Calculated properties

Calculations on LiSrBS3 (space group Pnma) with an estimate of Ce³⁺'s light (r2SCAN+U ΔSCF and a learned potential's force constants) yield an estimated Stokes shift of Ce³⁺ of 0.35 eV and an estimated width of each of Ce³⁺'s two emission bands at 300 K of 238 meV.
With r2SCAN+U+rVV10, we obtain for the (112) surface plane of CuCdVO4 (space group Cmcm) a surface energy of 0.91 J/m².
Calculations on Sc4SbTe3 (space group I4/mmm) with r2SCAN+rVV10 yield a shear modulus of 37 GPa and a Young's modulus of 95 GPa.
Calculations on Ba2LaRuO6 (space group C2/m) with DFT-r2SCAN yield a density of 6.47 g/cm³, an energy above competing phases of -30 meV/atom and a cohesive energy of 5.79 eV/atom.
With DFT-r2SCAN, we obtain for Ba2Ru3O10 (space group C2/m) a shear modulus of 54 GPa and a Young's modulus of 139 GPa.
Calculations on the neutral point defect V_Se in CuAlSnSe4 (space group I-4) with DFT-r2SCAN yield a change of the net moment by a vacancy of 0.00 μB.
With BEEF-vdW, we obtain for Nb4O5 (space group P4_2/nmc) a volume of 12.1 Å³ per atom. When it is measured, the volume is 11.83 Å³/atom (diffraction).
Calculations on the (100) surface plane of AgZnInTe3 (space group Cm) with r2SCAN+rVV10 (remark: may be polar) yield a surface energy of 0.48 J/m².
Calculations on the point defect P_i in ZrSi2-type HfSi2 with DFT-r2SCAN (remark: with one Si atom pushed out of its site, with the framework broken) yield a binding energy of one added P atom of -3.47 eV.
With r2SCAN+D4, we obtain for the (110) surface plane of Ta3S2 (space group I4/mmm) a surface energy of 1.46 J/m².
With DD-r2SCANH with spin-orbit coupling, we obtain for CuGaO2 (space group Pna21) an excess of the least direct gap over the band gap by DD-r2SCANH of 0.12 eV.
With DFT-r2SCAN, we obtain for HoRh4Si2 (space group Pnma) a formation energy of -1.03 eV per atom.
With DFT-HSE06, we obtain for Ag2GeTe2Se (space group Cmc2_1) a computed least direct gap of 0.71 eV.
Calculations on La4TeS3 (space group P6_3/mmc) with r2SCAN+rVV10 yield a shear modulus of 40 GPa and a Young's modulus of 102 GPa.
Calculations on calcite-type InBO3 (space group R-3c) with evGW0 from r2SCAN yield a least direct gap by evGW0 of 6.32 eV.
Calculations on the (10-10) surface of BaAg3Te3 (space group P63/m) (slab: large) with the study of adsorption in HSE06+D4 (starting from r2SCAN's structures) yield an adsorption energy of CO by HSE06+D4 of -0.79 eV.